Calculated properties

| compound | space group | system | theory | remark | result | experiment |
|---|---|---|---|---|---|---|
| Y-Ni-Al-Ga compound YNiAlGa | Cmc21, no. 36 | - | PBEsol | - | formation energy -0.68 eV per atom | - |
| orthorhombic SiS2 | Ibam | - | rev-vdW-DF2 | doubtful: it relaxed to a cell whose proportions differ from the given one's by over 8% | calculated smallest direct gap 2.846 eV | - |
| TiSSe | C2, no. 5 | C2 order | r2SCAN | - | calculated band gap 1.40 eV | - |
| indium nitride (InN) | F-43m, no. 216 | - | vdW-DF-C09 | - | volume 15.9 Å³ per atom | InN (P63mc): volume = 15.39 Å³/atom (diffraction) |